Calculated properties

With PBEsol+D3, we obtain for wurtzite gallium mononitride in P63mc, no. 186 a volume of 11.7 Å³ per atom. Experimentally, GaN (P63mc) has a volume of 11.52 Å³/atom (diffraction).